First-principles data

δ-CuTi by DFT-PBEsol → resistivity–mean free path product in the basal plane 4.715 10⁻¹⁶ Ω m², (ρλ)_c 7.116 10⁻¹⁶ Ω m²
LuTl3 [Pm-3m] by PW91 (remark: doubtful) → DOS near E$_F$ (about ±0.2 eV) 0.500 states/eV per atom, average Fermi velocity 6.871 10⁵ m/s
Sc2InN3 [I4/mmm] by DFT-PBEsol → atomic volume 11.7 Å³/atom
Ga2NP [P3m1] by DFT-PBEsol (remark: without LO-TO splitting) → maximum zone-center phonon frequency (no LO-TO splitting) 562 1/cm
Al2AsSb [P-4m2], +1.2% uniaxial strain along [001] by DFT-HSE06 → computed VBM–CBM gap 1.41 eV
ZnTe [F-43m], +2% uniaxial strain along [111] by vdW-DF-C09 → hole effective mass m$_h$* harmonically averaged over directions 0.182 m₀, total energy per atom referenced to zero strain 2.589 meV per atom, tension-positive uniaxial stress 1.393 GPa [experimental value: unstrained ZnTe (zinc blende, F-43m): hole mass 0.6 m_e (single value)]
cubic SnMg$_2$ by DFT (LDA) → formation energy -0.23 eV/atom [experimental value: formation enthalpy -0.278 eV/atom]
rutile SnO$_2$, at 3 GPa by vdW-DF-cx → electron effective mass 0.13 m₀ [experimental value: SnO2 (P42/mnm) at ambient pressure: electron mass 0.3 m_e (density-of-states)]
ScGa2AlN4 [Cmmm] by DFT (LDA) → compression modulus 246 GPa
HfSiC$_2$ [P3m1], ε$_{biax}$ = -1.6% in the (0001) plane by optB88-vdW → hole effective mass m$_h$* harmonically averaged over directions 0.511 m₀, total energy per atom referenced to zero strain 5.783 meV per atom, average in-plane normal stress (+ tensile, − compressive) -4.476 GPa
Al$_3$PAsSb [Imm2] by DFT-PBEsol → atomic volume 24.0 Å³/atom
AlIrAgTi [F-43m], fixed TiRuIrAl cell by DFT-PBEsol → DOS near E$_F$ (about ±0.2 eV) 0.822 states/eV per atom, average Fermi velocity 2.812 10⁵ m/s
IrNb [P4/mmm] by DFT-PBEsol → DOS near E$_F$ (about ±0.2 eV) 0.796 states/eV per atom, average Fermi velocity 6.321 10⁵ m/s, direction-averaged Drude plasma frequency 7.927 eV, basal-plane Drude plasma energy ħω_p 7.974 eV, free-carrier plasma energy in the c direction 7.832 eV, directionally averaged resistivity–mean free path product 5.745 10⁻¹⁶ Ω m²
YNaS$_2$ [R-3m] by DFT-HSE06 → computed VBM–CBM gap 3.24 eV [experimental value: YNaS2 (R-3m): band gap 4.01 eV (doped, band edge in photoluminescence excitation)]
AlTa$_2$B$_6$ [R-3m] by DFT-PBEsol → atomic volume 8.8 Å³/atom
InP, ε$_{biax}$ = -0.75% in the (001) plane by RPBE → atomic volume 26.9 Å³/atom [experimental value: unstrained InP (F-43m): volume 25.03 Å³/atom (diffraction)]
antifluorite Li$_2$O by DFT-PBE → compression modulus 80 GPa [experimental value: bulk modulus 82 GPa (300 K, from elastic constants by inelastic neutron scattering)]
GaBAs2 [P-4m2], +1.2% biaxial strain in the (001) plane by DFT (LDA) → total energy per atom referenced to zero strain 2.834 meV per atom, average in-plane normal stress (+ tensile, − compressive) 2.152 GPa
Ge$_2$SiC [P-4m2], ε$_{biax}$ = -1.5% in the (001) plane by PET-OMat-S (machine-learned potential) → total energy per atom referenced to zero strain 4.121 meV per atom, average in-plane normal stress (+ tensile, − compressive) -2.670 GPa
GaAlHgS$_4$ [I-4] by PET-OMAD-S (machine-learned potential) → compression modulus 40 GPa
AlB2-type ScB2 [P6/mmm] by PET-OMAD-S (machine-learned potential) → atomic volume 9.8 Å³/atom [experimental value: volume 10.08 Å³/atom (diffraction)]
NbSiAs [P4/nmm], ε$_{biax}$ = -2.4% in the (001) plane by DFT-PBEsol (remark: doubtful: the k-mesh, or the interpolation on it, may be too coarse) → phonon-limited basal-plane resistivity at 300 K 24.62 μΩ-cm, phonon-limited resistivity along the c axis at 300 K 42.02 μΩ-cm, e-ph coupling constant 0.129, mean free path l$_e$ of conduction electrons at 300 K 19.22 nm [experimental value: unstrained NbSiAs (P4/nmm): resistivity 410 μΩ cm (300 K)]
L10 CuNi by MACE-MPA-0 (machine-learned potential) → atomic volume 11.5 Å³/atom
TaSi3C4 [P3m1] by GFN1-xTB (tight binding) → atomic volume 11.9 Å³/atom
CdBeSSe [P3m1], ε$_{biax}$ = -2.25% in the (0001) plane by PBE0@PBE → computed VBM–CBM gap 2.37 eV
Sc2PC2 [I4/mmm] by PET-OMAD-S (machine-learned potential) → compression modulus 147 GPa
rock-salt LuS [Fm-3m], -0.75% biaxial strain in the (001) plane by DFT-r2SCAN → resistivity–mean free path product in the basal plane 9.226 10⁻¹⁶ Ω m², (ρλ)_c 9.447 10⁻¹⁶ Ω m², total energy per atom referenced to zero strain 2.054 meV per atom, average in-plane normal stress (+ tensile, − compressive) -2.337 GPa
NiAl3 [P-6m2], on the lattice of AgAl3 by DFT-r2SCAN (remark: doubtful) → DOS near E$_F$ (about ±0.2 eV) 0.532 states/eV per atom, average Fermi velocity 6.130 10⁵ m/s
TaSiC2 [P-6m2] by DFT-PBEsol (remark: without LO-TO splitting) → maximum zone-center phonon frequency (no LO-TO splitting) 783 1/cm
Ru$_3$Nb$_2$Ti [P4/mmm] by WC+SOC → DOS near E$_F$ (about ±0.2 eV) 0.971 states/eV per atom
CsCl-type RuTi, ε$_{biax}$ = +1% in the (001) plane by MACE-MPA-0 (machine-learned potential) → lowest optical phonon frequency at Γ (imaginary shown as negative) 200.6 1/cm
VYO$_4$ [I4$_1$/amd] by DFT-PBEsol (remark: without LO-TO splitting) → maximum zone-center phonon frequency (no LO-TO splitting) 900 1/cm [experimental value: highest zone-centre phonon 891 cm⁻¹ (powder, FT-Raman)]